formula & space group & system & theory & remark & atomic volume [A^3/atom] & expt. \\
\hline
Al5Ga3P6Sb2 & Cm & - & r2SCAN meta-GGA & - & 22.4 & - \\
C16H10O4S10 & P-1 & - & r²SCAN+D3(BJ)-ATM & - & 13.4 & volume = 13.41 Å³/atom (110 K, diffraction) \\
In2Al3As4Bi & I-4m2 & - & r2SCAN meta-GGA & - & 26.7 & - \\
V$_3$GeN & Cmcm & - & r2SCAN meta-GGA & - & 11.8 & - \\
NbRu$_5$Al$_4$ & P4/mmm & - & PET-OMAD-S (machine-learned potential) & - & 13.7 & - \\
Al$_7$NSb$_6$ & I-4m2 & - & MS0 & - & 25.8 & - \\
Eu$_3$SnSeTe$_3$ & R3m & - & r2SCAN meta-GGA & - & 33.3 & - \\
Ni7Pd9 & I4/mmm & - & HSE06 hybrid DFT & doubtful & 13.9 & - \\
SrZrO$_3$ & R-3 & - & optB88-vdW & - & 15.1 & SrZrO3 (Pnma): volume = 13.79 Å³/atom (diffraction) \\
AlB$_3$N$_2$P$_2$ & Pmm2 & - & GFN1-xTB (tight binding) & - & 12.4 & - \\
Ti$_2$PtAl$_3$ & P6$_3$/mmc & - & DFT (PBEsol) & - & 15.4 & - \\
Hg$_5$ZnSe$_5$Te & P3 & ε$_{biax}$ = +2% in the (0001) plane & r2SCAN meta-GGA & - & 30.0 & - \\
AuCu$_2$InSn$_4$ & P-3m1 & - & r2SCAN meta-GGA & - & 22.0 & - \\
PdSn$_4$ & Ccce & uniaxial strain ε = +1% along [100] & r2SCAN meta-GGA & - & 24.3 & unstrained PdSn4 (Ccce): volume = 23.55 Å³/atom (diffraction) \\
Nb2Co3NiSi6 & R3m & - & MACE-MPA-0 (machine-learned potential) & - & 14.2 & - \\
Sr$_4$GeSeI$_2$ & P2/m & - & DFT (PBEsol) & - & 35.2 & - \\
Hf$_2$CAs & P6$_3$/mmc & ε$_{biax}$ = +2% in the (0001) plane & DFT (PBEsol) & - & 15.8 & - \\
In$_2$Bi$_3$Sb & P-6m2 & uniaxial strain ε = -1.5% along [0001] & r2SCAN meta-GGA & doubtful: the k-mesh, or the interpolation on it, may be too coarse & 30.2 & - \\
MnNF & Pmn21 & at 8 GPa & DFT (PBEsol) & doubtful: it relaxed to a cell whose proportions differ from the given one's by over 8% & 9.2 & - \\
VCo$_3$ & P6$_3$/mmc & ε$_{biax}$ = -2% in the (10-10) plane & MACE-MPA-0 (machine-learned potential) & - & 10.7 & unstrained VCo3 (P6/mmm): volume = 11.21 Å³/atom (diffraction) \\
AlBiS & Cmc2$_1$ & - & MACE-MPA-0 (machine-learned potential) & - & 28.0 & - \\
Pt$_{10}$PbGe & Pmmm & - & PET-MAD-S 1.6 (machine-learned potential) & - & 15.9 & - \\
Y$_3$Au$_2$Ag$_3$ & P-62m & - & DFT (PBEsol) & - & 21.9 & - \\
KRbNaHoF6 & P4/nmm & - & SevenNet-l3i5 (machine-learned potential) & - & 18.5 & - \\